Compound & Space group & System & Theory & Remark & Result & experimental value \\
\hline
VIn$_3$O$_6$ & R3, no. 146 & alternating spin-up and spin-down (0001) planes & DFT-HSE06 & - & net magnetization 0.00 Bohr magnetons per atom & - \\
SnBi$_4$S$_7$ & Cm, no. 8 & uniaxial [100] strain of -1.5% & SevenNet-0 (machine-learned potential) & - & cell volume per atom 27.3 Å3/atom & - \\
Mn$_2$Ni$_3$ & I4/mmm, no. 139 & - & PBEsol+DMFT & not the ground state & computed bandgap energy 0.00 eV & - \\
Fe$_7$Pd$_9$ & I4/mmm, no. 139 & (110) biaxial strain, ε = +1% & DFT-HSE06 & not the ground state & net magnetization 0.26 Bohr magnetons per atom & - \\
Sr$_2$MnMoO$_6$ & I4/m, no. 87 & - & DFT-HSE06 & doubtful & computed bandgap energy 0.00 eV & - \\
Ir$_5$Ni & Cmmm, no. 65 & - & SevenNet-0 (machine-learned potential) & - & cell volume per atom 14.0 Å3/atom & - \\
Ba$_3$Ga$_4$Sn$_2$ & C2/m, no. 12 & - & DFT-PBEsol & - & cell volume per atom 30.0 Å3/atom & - \\
As$_4$Se$_2$S$_3$ & C2/c, no. 15 & uniaxial [100] strain of -2.4% & r2SCAN+D3(BJ) & - & unit-cell parameter a 9.749 Å; length of lattice vector b 11.16 Å; unit-cell parameter c 8.795 Å; crystal density 4.071 g/cm3; mean nearest-neighbour distance 2.298 Å; min. Se–1NN distance 2.355 Å & - \\
sodium borohydride & Cmcm, no. 63 & - & DFT-PBEsol & - & formation energy -0.31 eV/atom & NaBH4 (Fm-3m): formation enthalpy = -43.82 kcal/mol (298 K) \\
NbRu$_2$Al$_3$ & P4/mmm, no. 123 & +1.12% shear, axes [001] and [100] & DFT-r2SCAN & - & near-Fermi-level density of states (DOS, window half-width ≈ 0.2 eV) 0.666 states/eV per atom; E(ε) − E(0) 0.697 meV atom⁻¹; shearing stress (τ) 1.394 GPa & - \\
low-temperature orthorhombic La$_2$NiO$_4$ & - & under 10 GPa pressure & MACE-MPA-0 (machine-learned potential) & - & cell volume per atom 12.9 Å3/atom & La2NiO4 (Cmce) at ambient pressure: volume = 13.44 Å³/atom (diffraction) \\
C$_{28}$H$_{24}$N$_2$O$_4$S$_4$ & P-1, no. 2 & under 3 GPa pressure & rVV10 & doubtful: the cell isn't fully relaxed & reciprocal of the direction-averaged inverse hole effective mass 5.773 m₀ & - \\
cadmium zirconate & Pnma, no. 62 & at the lattice parameters of CaZrO$_3$ & DFT-PBEsol & - & mean nearest-neighbour distance 2.139 Å; average nearest-neighbor distance at the 8-coordinate Cd site 2.542 Å & - \\
RePd$_5$Pb & P4/mmm, no. 123 & - & v2-sregTM & - & near-Fermi-level density of states (DOS, window half-width ≈ 0.2 eV) 0.967 states/eV per atom & - \\
HgCdSSe & P3m1, no. 156 & - & Stillinger-Weber (force field) & - & K$_0$ 60 GPa & - \\
Li3N & P6/mmm & -1.2% biaxial strain in the (0001) plane & DFT (LDA) & - & orientationally averaged electronic relative permittivity ε$_r$,∞ 5.777; mean long-wavelength refractive index 2.404 & unstrained Li3N (P6/mmm): refractive index = 2.12 (at 589 nm, only one index listed) \\